DFT results

InVRu<sub>2</sub> (space group Fm-3m, #225) was studied in r2SCAN+rVV10, where its calculated energy band gap equals 0.00 eV.
Within r2SCAN+rVV10, AlCuBr<sub>4</sub> (space group P-42c, #112) is found to have a calculated energy band gap of 2.71 eV. Measurements on it find an optical gap of 4.39 eV (powder, diffuse reflectance onset).
SF<sub>8</sub> (space group R-3, #148) was studied in hybrid DFT (HSE06), where its calculated energy band gap equals 6.78 eV.
Li<sub>2</sub>C<sub>2</sub> (space group Immm, #71) was studied in hybrid DFT (HSE06), where its calculated energy band gap equals 4.72 eV.
Within r2SCAN+rVV10, WMoO6 (space group P-6) is found to have a calculated energy band gap of 2.90 eV.
Within hybrid DFT (HSE06), BiCuI4 (space group P4122) is found to have a calculated energy band gap of 2.31 eV.
Within r2SCANh, Ba7NiNb16O48 (space group P1) is found to have a calculated energy band gap of 3.34 eV.
MoMg<sub>3</sub>N<sub>4</sub> (space group Pmn2<sub>1</sub>, #31) was studied in hybrid DFT (HSE06), where its calculated energy band gap equals 4.26 eV.
Within hybrid DFT (HSE06), VLi<sub>2</sub>NaSi<sub>4</sub>O<sub>12</sub> (space group P-1, #2) is found to have a calculated energy band gap of 4.57 eV.
Within r2SCANh, PtIn<sub>7</sub>V<sub>7</sub>O<sub>32</sub>S (space group P1, #1) is found to have a calculated energy band gap of 2.61 eV.
ZnCu<sub>5</sub>Pd<sub>4</sub> (space group R3m, #160) was studied in DFT (r2SCAN), where its calculated energy band gap equals 0.00 eV.
Within r2SCANh, VCuS<sub>3</sub> (space group Pnma, #62) is found to have a calculated energy band gap of 0.72 eV.
Os2SiS3 (space group P-1) was studied in hybrid DFT (HSE06), where its calculated energy band gap equals 0.42 eV.
RbMo3O6 (space group P21/m) was studied in hybrid DFT (HSE06), where its calculated energy band gap equals 0.00 eV.
GeSiO<sub>4</sub> (space group C2, #5) was studied in hybrid DFT (HSE06), where its calculated energy band gap equals 6.25 eV.
Within hybrid DFT (HSE06), SnBa<sub>2</sub>B<sub>6</sub>O<sub>12</sub> (space group R-3, #148) is found to have a calculated energy band gap of 4.48 eV.
kyanite-type Al<sub>2</sub>GeO<sub>5</sub> was studied in hybrid DFT (HSE06), where its calculated energy band gap equals 6.04 eV.
Within hybrid DFT (HSE06), ThTe<sub>2</sub> (space group Pnma, #62) is found to have a calculated energy band gap of 0.52 eV.
Within hybrid DFT (HSE06), Mg<sub>3</sub>SiO<sub>4</sub>F<sub>2</sub> (space group P-1, #2) is found to have a calculated energy band gap of 6.71 eV.
AlAsSe<sub>3</sub> (space group C2/m, #12) was studied in an optimally tuned hybrid with spin-orbit coupling, where its calculated energy band gap equals 2.90 eV.
Sr4PtO6 (space group Cmce) was studied in DFT (r2SCAN), where its calculated energy band gap equals 2.73 eV.
Within G0W0 with spin-orbit coupling, Sr<sub>8</sub>O<sub>7</sub> (space group Fm-3m, #225) is found to have a calculated energy band gap of 1.79 eV.
Ti<sub>12</sub>Zr<sub>6</sub>PtPb<sub>17</sub>O<sub>54</sub> (space group Pm, #6) was studied in hybrid DFT (HSE06), where its calculated energy band gap equals 3.41 eV.
InCd<sub>7</sub>P<sub>16</sub> (space group P1, #1) was studied in r2SCANh, where its calculated energy band gap equals 0.80 eV.
Within hybrid DFT (HSE06), Mg2V2O7 (space group C2/c) is found to have a calculated energy band gap of 4.73 eV.
CdCuAgSiSe<sub>4</sub> (space group I-4, #82) was studied in DFT (r2SCAN), where its calculated energy band gap equals 0.66 eV.
Within hybrid DFT (HSE06), SnSi<sub>9</sub> (space group C2/m, #12) is found to have a calculated energy band gap of 0.69 eV.
Within hybrid DFT (HSE06), Y<sub>2</sub>Ca<sub>5</sub>O<sub>8</sub> (space group C2/m, #12) is found to have a calculated energy band gap of 5.44 eV.
TlFeB<sub>2</sub>O<sub>6</sub> (space group R-3, #148) was studied in hybrid DFT (HSE06), where its calculated energy band gap equals 3.37 eV.
Within hybrid DFT (HSE06), V<sub>2</sub>P<sub>4</sub>S<sub>13</sub> (space group P-1, #2) is found to have a calculated energy band gap of 2.37 eV.
HfY<sub>2</sub>Ca<sub>2</sub>Si<sub>3</sub>O<sub>13</sub> (space group P-1, #2) was studied in hybrid DFT (HSE06), where its calculated energy band gap equals 6.69 eV.
Within DFT (r2SCAN), ZnCdGe<sub>2</sub>O<sub>6</sub> (space group C2/c, #15) is found to have a calculated energy band gap of 2.32 eV.